When epsilon-triiron nitride is calculated with LDA, the V/N is 9.4 Å³ per atom. In the lab, Fe3N (P6322) shows a volume of 10.58 Å³/atom (diffraction).
When Y3Sc3PtSi2 in P-62m is calculated with HSE06, the density of states N(E) averaged over approximately EF ± 0.2 eV is 1.107 states/eV per atom.
We ran rev-vdW-DF2 on the Hf-Ta-Sn compound Hf2TaSn in Cmcm, orthorhombic and found that its V/N is 20.8 Å³ per atom.
When t-selenium (+1.6% biaxial strain in the (11-20) plane, other dimensions held) is calculated with HSE06+D3(BJ), the calculated lowest direct bandgap is 1.678 eV. In experiments on unstrained Se (P3221), the smallest direct gap is 1.95 eV (at an unstated temperature).
We ran PBEsol on the Zr-Fe compound Zr2Fe in Cmcm, orthorhombic and found that its ρ_calc is 7.516 g/cm^3, its mean distance to the closest neighbouring atom is 2.616 Å, its a-axis lattice constant is 3.222 Å, its b-axis lattice constant is 13.76 Å, its c-axis length is 4.748 Å and its mean first-shell distance ⟨R⟩ for the Zr site is 3.012 Å.
When BCl in P42/nmc, tetragonal (at 0.5 GPa) is calculated with PET-OMat-S+D3(BJ) (machine-learned potential), the lowest q = 0 optical phonon frequency ν_opt (minus sign if imaginary) is 31.38 cm-1.
We ran r2SCAN on Mg2SeTe in P4/mmm, tetragonal and found that its V/N is 23.5 Å³ per atom.
We ran r2SCAN on Ba3NAs in P63/mmc and found that its electron band mass is 0.36 mₑ.
When InGa2Al2P5 in Imm2 is calculated with PET-MAD-S 1.6 (machine-learned potential), the V/N is 21.4 Å³ per atom.
When Au2CuSn in P4/mmm is calculated with HSE06, the lowest q = 0 optical phonon frequency ν_opt (minus sign if imaginary) is 35.02 cm-1.
When C5Si2TiW2 in R3m, rhombohedral (+1% uniaxial strain along [0001]) is calculated with HSE06, the density of states N(E) averaged over approximately EF ± 0.2 eV is 0.260 states/eV per atom, the strain-induced change in total energy is 1.280 meV per atom and the σ_uniaxial (tensile > 0) is 3.703 GPa.
When the Ti-Rh compound TiRh7 in Fm-3m, cubic is calculated with r2SCAN, the a-axis lattice constant is 7.617 Å, the ρ_calc is 11.55 g/cm^3, the mean distance to the closest neighbouring atom is 2.693 Å, the minimum first-shell distance around Rh is 2.693 Å and the maximum distance from Rh to its first-shell neighbors is 2.693 Å.
We ran LDA on AsAu2Ca2P in P3m1, trigonal (+5.4% shear strain between [0001] and [11-20]) and found that its calculated energy band gap is 0.00 eV.
We ran HSE06 on rubidium indium bismuth chloride (Rb2InBiCl6) in R3, rhombohedral and found that its calculated energy band gap is 2.69 eV.
When the Pt-Mg-Al compound Pt6MgAl in Fm-3m, cubic is calculated with optB86b-vdW, the density of states N(E) averaged over approximately EF ± 0.4 eV is 0.677 states/eV per atom, the G_VRH is 91.99 GPa, the Young's modulus (Voigt–Reuss–Hill average) is 242.3 GPa, the excess enthalpy over a mechanical mixture of I4/mcm Pt3Al and I4/mcm Pt3Mg is 2.265 meV per atom, the polycrystalline Poisson's ratio ν (Hill average) is 0.317 and the speed of sound (longitudinal, polycrystalline) is 4.511 km s⁻¹.
We ran PBEsol on HfSiGe2O8 in Pmmm and found that its low-frequency dielectric constant is 23.7.